Simulation summary

## Fe4IrAl5 in P4/mmm, -0.8% biaxial strain in the (001) plane
PBEsol+DMFT results
largest lasting magnetic moment of any d shell in the paramagnetic regime: 0.581 μB
largest unscreened (instantaneous) d-shell local moment: 1.719 μB
quasiparticle mass renormalization: 1.658

## Y6RuO12 in R-3
r²SCAN results
mean density of states in a window of roughly ±0.4 eV centred on E_F: 0.287 states/eV per atom
spin polarization near E_F: 67.82 %
largest atomic spin magnetic moment: 1.524 μB

## orthorhombic Au2HgSnS2Te2 in Fmm2
SCAN results
mean density of states in a window of roughly ±0.2 eV centred on E_F: 0.094 states/eV per atom

## triclinic NbZrW2C4 in P-1
SCAN+rVV10 results
mean density of states in a window of roughly ±0.4 eV centred on E_F: 0.355 states/eV per atom

## orthorhombic magnesium orthotitanate in Imma, pressure: 16 GPa
HSE results
longest Mg–neighbour distance in the first coordination sphere: 2.056 angstrom
volumetric change: -8.327 %

## monoclinic Hf3CdHg2Ga6 in C2/m, pressure: 6 GPa
GGA-PBEsol results
average volume per atom: 16.9 Å3/atom

## Sc3CuGa3Ge2 in P-62m
r²SCAN results
formation enthalpy: -0.64 eV atom⁻¹

## BaLaFe2O5 in P4/mmm, spins alternating (001) planes
r²SCAN results
mean density of states in a window of roughly ±0.2 eV centred on E_F: 0.386 states/eV per atom
spin polarization near E_F: 11.02 %
largest atomic spin magnetic moment: 3.714 μB

## monoclinic FeCSi in C2/m, ferromagnetic
r²SCAN results
unit cell dimension a: 7.241 angstrom
lattice constant b: 2.965 angstrom
c: 5.520 angstrom
density ρ: 5.587 g cm⁻³
nearest-neighbor distance averaged over all atoms: 1.881 angstrom
∠(a, c) of the conventional cell: 105.7 degrees

## InCuTiCl6 in P312, -1.5% biaxial strain in the (0001) plane
HSE results
theoretical band-gap energy: 1.37 eV

## trigonal ZrPt3Se6Te2 in P3m1
rev-vdW-DF2 results
mean density of states in a window of roughly ±0.4 eV centred on E_F: 0.331 states/eV per atom

## rhombohedral La4ZnAg2Ga in R-3m
WC results
mean density of states in a window of roughly ±0.2 eV centred on E_F: 1.148 states/eV per atom

## tetragonal VMoCo8 in P4/m
GGA-PBEsol results
theoretical band-gap energy: 0.00 eV

## tetragonal ordered Hg0.6Zn0.4S in I-4m2
MACE-MPA-0 (machine-learned potential) results
G_VRH: 19.21 GPa
Young's modulus E in the Hill approximation: 51.63 GPa
c11: 88.23 GPa
c12: 26.47 GPa
c13: 48.17 GPa
c33: 75.42 GPa

## 3R-molybdenum disulfide, [1-100]–[0001] shear strain: +4.5%
rev-vdW-DF2 results
remark: doubtful
average electron effective mass: 0.65 m_e
experiment: MoS2 (P63/mmc): electron mass = 0.85 m_e (approximate, electron-doped surface layer, density of order 1e13 cm-2, ARPES)

## tetragonal PbGa2 in I4/mmm
DFT-LDA results
mean density of states in a window of roughly ±0.2 eV centred on E_F: 0.472 states/eV per atom

## tetragonal Rb4HfSe4 in I-42m, +0.75% equibiaxial strain in (001)
r²SCAN results
average volume per atom: 50.2 Å3/atom

## trigonal Al3B3N3SbP2 in P31m, +1.5% equibiaxial strain in (0001)
r²SCAN results
optical transition energy (median): 5.785 eV
strain energy: 6.734 meV per atom
mean in-plane stress (negative in compression): 5.800 GPa

## CoPd5 in R32, -1% biaxial strain in the (0001) plane
GGA-PBEsol results
unit cell dimension a: 4.646 angstrom
c: 13.46 angstrom
density ρ: 11.71 g cm⁻³
nearest-neighbor distance averaged over all atoms: 2.676 angstrom
shortest Co–X distance (X in the first shell): 2.682 angstrom
longest Co–neighbour distance in the first coordination sphere: 2.721 angstrom

## IrCuAl2 in Cmme, -0.8% uniaxial strain along [010]
DFT-LDA results
theoretical band-gap energy: 0.00 eV

## paraelectric lithium niobate
GGA-PBEsol results
average volume per atom: 10.6 Å3/atom
experiment: volume = 10.29 Å³/atom (diffraction)

## cubic Co2NiAl in Fm-3m, uniaxial ε_[111] = +1.6%, ε_⊥ = 0
GGA-PBEsol results
atomic orbital magnetic moment (most magnetic element): 0.033 μB
strain energy: 3.303 meV per atom
longitudinal stress in uniaxial tension (+) or compression (−): 6.332 GPa

## monoclinic MnTiVO4 in Cm
HSE results
remark: not the ground state
magnetization M: 1.02 μB/atom

## monoclinic Mn5Fe in Cm, +1.6% equibiaxial strain in (100)
r²SCAN results
average volume per atom: 10.5 Å3/atom

## W2RuAg in P4/mmm
r²SCAN results
mean density of states in a window of roughly ±0.2 eV centred on E_F: 0.549 states/eV per atom
⟨v_F⟩: 4.961 10⁵ m/s
G_VRH: 120.4 GPa
Young's modulus E in the Hill approximation: 315.1 GPa
c11: 361.2 GPa
c12: 274.5 GPa

## trigonal W3S2Se2Te2 in P3m1, -2% equibiaxial strain in (0001)
MACE-MPA-0+D3(BJ) (machine-learned potential) results
average volume per atom: 20.7 Å3/atom

## orthorhombic cadmium orthogermanate in Pbam
r²SCAN results
theoretical direct band gap: 1.193 eV

## tetragonal carbon disulfide in P42/mnm, (001)-plane biaxial strain: +2.25%, cell clamped out of plane
DFT-LDA results
theoretical band-gap energy: 2.51 eV

## monoclinic C4H6N6S3 in C2/c
DFT-LDA results
remark: doubtful: it includes the strain energy of another functional's geometry
formation enthalpy: -0.14 eV atom⁻¹

## tetragonal ordered BaMo0.5W0.5O4 in I-4
HSE results
formation enthalpy: -2.66 eV atom⁻¹

## tetragonal FePt4PdP in P4/mmm
N12 results
remark: doubtful: it includes the strain energy of another functional's geometry
formation enthalpy: -0.33 eV atom⁻¹

## triclinic Mn6PdPt3Ni4 in P1
HSE results
remark: not the ground state
mean density of states in a window of roughly ±0.4 eV centred on E_F: 0.272 states/eV per atom
spin polarization near E_F: -17.20 %
largest atomic spin magnetic moment: 4.197 μB